We ran r²SCAN on Ge2BiSbS5 (space group Cm) (on the lattice of Ge2BiSbSe5) and found that its average nearest-neighbor distance ⟨dNN⟩ is 2.421 angstrom and its first-shell ⟨d⟩ at the S site is 2.900 angstrom. Experimentally, BaMoO4 (I41/a) has a volume of 16.67 Å³/atom (298 K, diffraction). When BaMoO4 (space group P21/m) is calculated with PBE0, the mean atomic volume is 17.7 A^3/atom. We ran MN12-SX on Ba2NiPdO6 (space group P3m1) and found that its computed E_gap is 3.39 eV. When DyZr2N3 (space group P-3m1) is calculated with PET-OMat-S (machine-learned potential) (remark: without LO-TO splitting), the highest optical phonon frequency at Γ is 474 cm^-1.